## B2 C1 Ni2 Y1 (No. 139), -1.5% isotropic strain within the (110) plane
MACE-MPA-0 (machine-learned potential) results
V/N: 10.6 Å³/atom

## CaCu5-type LaCo₅ (No. 191), +1.2% isotropic strain within the (112̄0) plane
DFT (PBEsol) results
V/N: 13.9 Å³/atom
experiment: unstrained LaCo5 (P6/mmm): volume 14.96 Å³/atom (diffraction)

## C2 Hf1 Si1 (No. 156), P3m1 ordered phase, 38% dissimilar pairs
DFT (PBE) results
V/N: 13.3 Å³/atom

## PbSnP2 (R3m)
PET-MAD-S 1.6 (machine-learned potential) results
V/N: 32.1 Å³/atom

## Hf1 Ni4 Sn1 (No. 216), -2% isotropic strain within the (001) plane
PET-OMAD-S (machine-learned potential) results
V/N: 13.0 Å³/atom

## Hf1 O1 S3 Sn1 (No. 8), uniaxial [010] strain of +2.4%
PET-OMat-S (machine-learned potential) results
V/N: 21.7 Å³/atom

## Fe4 Ge1 Si3 (No. 146), +1% isotropic strain within the (0001) plane
MACE-MPA-0 (machine-learned potential) results
V/N: 11.4 Å³/atom

## K2NiF4-type La₂CoO₄
CHGNet 0.3.0 (machine-learned potential) results
V/N: 14.6 Å³/atom
experiment: La2CoO4 (Cmce): volume 13.50 Å³/atom (diffraction)

## Pb4 S1 Se4 Zn1 (No. 107)
PET-MAD-S 1.6 (machine-learned potential) results
V/N: 27.7 Å³/atom

## Cd1 S1 Se1 Zn1 (No. 25), +0.75% isotropic strain within the (100) plane
MACE-MPA-0 (machine-learned potential) results
V/N: 25.1 Å³/atom

## Mo1 O6 Re1 (No. 123), pressurized to 2.5 GPa
MS2 results
V/N: 13.4 Å³/atom

## Ag6 Au1 Pd1 (No. 123)
DFT (PBEsol) results
V/N: 16.4 Å³/atom

## B1 LiCl, pressurized to 3 GPa
DFT (LDA) results
V/N: 14.3 Å³/atom
experiment: LiCl (Fm-3m) at ambient pressure: volume 17.00 Å³/atom (diffraction)

## Sc3YIn2N6 (C2/m)
DFT (LDA) results
V/N: 12.0 Å³/atom

## B1 ZrC
DFT (LDA) results
V/N: 12.6 Å³/atom
experiment: volume 12.98 Å³/atom (298 K, diffraction)

## Co3 Ni3 Pt1 W1 (No. 115), uniaxial [110] strain of -2%
EAM (force field) results
V/N: 11.8 Å³/atom